Computed values

At the vdW-DF-cx, under hydrostatic pressure level, wolframite-type MnWO4 shows a bulk modulus of 130 GPa. As measured, it has a bulk modulus of 131 GPa (single crystal, high-pressure single-crystal diffraction of Macavei and Schulz).
According to RPA, brucite Mg(OH)$_{2}$ (after r2SCAN+rVV10 structural relaxation) (remark: Reuss's bound; only a stand-in for this quantity) has a bulk modulus of 46 GPa. As measured, it has a bulk modulus of 40 GPa (brucite, 298 K).
According to HSE06+D3, Bi$_{12}$SiO$_{20}$ (space group #197) has a lattice constant a of 9.992 Å. In the lab, it shows a = 10.1 Å (cubic, single crystal).
At the r²SCAN-L level, monoclinic GeP shows a lattice constant a of 16.209 Å, a length of lattice vector b of 3.636 Å, a c of 9.569 Å and an interaxial angle β of 105.96 degrees. Experimentally, GeP (C2/m) has a = 15.14, b = 3.638, c = 9.19 Å (on the paper's own axes).
According to vdW-DF3-opt2, spinel LiTi2O4 (space group Fd-3m) has a ΔH$_{f}$ of -3.06 eV atom⁻¹.
At the HSEsol level, LiBH4 (space group Pnma) shows a calculated VBM–CBM gap of 8.13 eV.
According to vdW-DF2, B2 CoAl has a lattice constant a of 2.891 Å. Experimentally, CoAl (Pm-3m) has a = 2.88 Å (β, B2, CsCl type, phase in Co-Al-W alloys).
At the DFT (PBEsol) level, B2 TlCl shows a lattice constant a of 3.770 Å. Measurements on it find a = 3.83 Å (CsCl type, 298 K).
According to revTPSS, γ-TiAl (space group #123) has a mean atomic volume of 15.9 Å³/atom.
According to HSE06 hybrid DFT, K$_{4}$Ge(P$_{2}$S$_{6}$)$_{2}$ (space group #15) has a ΔH$_{f}$ of -0.74 eV atom⁻¹.
According to PBE0, CaC$_{2}$ (space group #139) has a mean atomic volume of 16.0 Å³/atom. In experiments on CaC2 (P-1), the volume is 16.32 Å³/atom (diffraction).
At the r²SCANh level, zinc-blende ZnSe (space group F-43m) (remark: without LO-TO splitting) shows an ω$_{max}$(Γ) of 205 cm^-1. As measured, it has a highest zone-centre phonon of 205 cm⁻¹ (zinc blende, powder, 300 K, Raman scattering).
According to rVV10, alpha-MnMoO$_{4}$ has a spin magnetic moment of Mn of 3.89 μ_B.
According to rVV10, Ba$_{4}$Ru$_{3}$O$_{10}$ (space group #64) has a C$_{33}$ of 154 GPa, a C$_{44}$ of 47.8 GPa and a C$_{66}$ of 39.4 GPa.
According to LAK, Yb2Ti2O7 (space group Fd-3m) has a ΔH$_{f}$ of -3.48 eV atom⁻¹.
According to HSEsol, orthorhombic CsPbBr$_{3}$ has a calculated direct gap E$_{g}$^dir of 2.49 eV.
At the r²SCAN+D3 level, FeSi-type CoSi shows a ΔH$_{f}$ of -0.55 eV atom⁻¹. Experimentally, CoSi (P213) has a formation enthalpy of -95 kJ/mol, or -0.49 eV per atom (give or take 0.021, at 298 K, by Knudsen effusion mass spectrometry).
At the vdW-DF3-opt2 level, C14 HfMn$_{2}$ (space group #194) shows a ΔH$_{f}$ of -0.30 eV atom⁻¹. Experiment gives it a formation enthalpy of -60.9 kJ/mol (powder, high-temperature direct synthesis calorimetry).
At the DFT (PBE) level, 1T-PtS$_{2}$ (remark: it relaxed far from the starting structure) shows a mean atomic volume of 24.0 Å³/atom. In experiments on it, the volume is 18.26 Å³/atom (diffraction).
At the HSEsol level, 1T-TiSe$_{2}$ (space group #164) shows a lattice constant a of 3.494 Å and a c of 6.140 Å. As measured, it has a = 3.527, c = 5.994 Å (1T, normal (high-temperature) phase).
According to HSEsol, beta′-CuZn has a θ$_{D}$ of 322 K. As measured, CuZn (Pm-3m) has a Debye temperature of 291 K (calorimetric, specific heat below 4.2 K).
At the MS2 level, Ag$_{2}$MoO$_{4}$ (space group #227) shows a mean atomic volume of 14.3 Å³/atom. In the lab, Ag2MoO4 (Fd-3m) shows a volume of 14.45 Å³/atom (298 K, diffraction).
According to LAK, AgPd(IO$_{3}$)$_{3}$ (space group #2) has a calculated VBM–CBM gap of 1.81 eV.
According to B3LYP, vacancy-ordered double perovskite Rb2TeBr6 (space group Fm-3m) (on the r2SCAN+rVV10 structure) has a calculated VBM–CBM gap of 2.82 eV. In the lab, Rb2TeBr6 (Fm-3m) shows an optical gap of 2.0 eV (300 K, diffuse reflectance).
At the DFT (PBEsol) level, Si shows a mean atomic volume of 20.1 Å³/atom. When it is measured, the volume is 20.02 Å³/atom (298 K, diffraction).
At the r²SCAN+D3 level, orthorhombic CoP shows a mean atomic volume of 11.1 Å³/atom. Measurements on it find a volume of 11.66 Å³/atom (diffraction).
According to HLE17, CsBi$_{4}$Te$_{6}$ (space group #12) (after r2SCAN+rVV10 structural relaxation) has a calculated VBM–CBM gap of 0.70 eV. Measurements on it find a band gap of 0.1 eV (approximate value).
At the rev-vdW-DF2 level, Cs2HgCl4 (space group Pnma) shows an isotropic shear modulus of 3.56 GPa, an aggregate Young's modulus of 9.74 GPa, an isotropic Poisson's ratio of 0.365, a C$_{11}$ of 33.9 GPa, a C$_{12}$ of 8.4 GPa and a C$_{13}$ of 7.2 GPa.
According to r2SCAN meta-GGA, Pb5S2I6 (space group C2/m) has a mean atomic volume of 37.4 Å³/atom. In the lab, it shows a volume of 35.26 Å³/atom (diffraction).
At the LAK level, W10O29 (space group P2/m) shows a mean atomic volume of 14.1 Å³/atom. Experiment gives it a volume of 13.67 Å³/atom (diffraction).
According to vdW-DF-cx, tetragonal BiOI (space group P4/nmm) has a ΔH$_{f}$ of -1.04 eV atom⁻¹.
At the DFT (PBEsol) level, CaB$_{3}$O$_{3}$(OH)$_{5}$·4H$_{2}$O (space group #14) shows a mean atomic volume of 8.0 Å³/atom.